First-principles data

Compound; Space group; Case; Functional; Result; experiment
strontium metatantalate; Pnma; -; an optimally tuned hybrid with spin-orbit coupling; calculated Eg 5.5 eV; band gap 4.4 eV (powder, diffuse-reflection absorption spectroscopy)
BiSr2O4; Pbam; -; r²SCAN; volume per atom 16 Å^3/atom; -
PbSnTeSe; R3m; -; HSE06+D3; "calculated minimum direct band gap 0.34 eV; calculated Eg (with SOC) 0.12 eV; D_calc 7.61 g/cm³; energy above the convex hull of competing phases 29 meV atom⁻¹"; -
bismuth copper oxytelluride; P4/nmm; -; r²SCAN; "elastic shear modulus 22 GPa; Young modulus 60 GPa"; -
Sc2Se3O10; P2_1/c; -; r²SCANh; "calculated minimum direct band gap 5.53 eV; calculated Eg (with SOC) 5.47 eV; D_calc 3.68 g/cm³; energy above the convex hull of competing phases -12 meV atom⁻¹"; -
Bi5PbCa8; I-4; -; r²SCAN+rVV10 with the gap of HSE06, with independent particles; "k_film(193 nm) 1.89; film n at 193 nm 1.02; film thickness required to reach an optical density of 3 at 193 nm 60 nm"; -
CaCrO4; I41/amd; -; G0W0@r²SCAN; "calculated direct bandgap Eg,dir (G0W0 with SOC) 4.94 eV; calculated offset of the smallest direct gap above the band gap in G0W0 with SOC 0.00 eV"; -
Ga2Cu2TeSe3; C2; -; derived from AMSET without the carriers' screening of phonons (r²SCAN's bands fitted to HSE06's, with spin-orbit coupling), and from the phonons' Boltzmann equation (r²SCAN); peak p-type ZT at 900 K with the lattice thermal conductivity scaled from 300 K 0.81; -
Ti3MgLa2Sr2O12; P1; (111) facet; r²SCAN; surface energy 1.3 J/m2; -
HgZnS2; R3m; -; G0W0 with spin-orbit coupling; calculated Eg 1.5 eV; -
ZrRh2Si; Pnma; (101) facet; r²SCAN; workfunction 3.6 eV; -
rock-salt magnesium sulfide; Fm-3m; -; HSE; net magnetic moment μ 0.0 Bohr magnetons per atom; -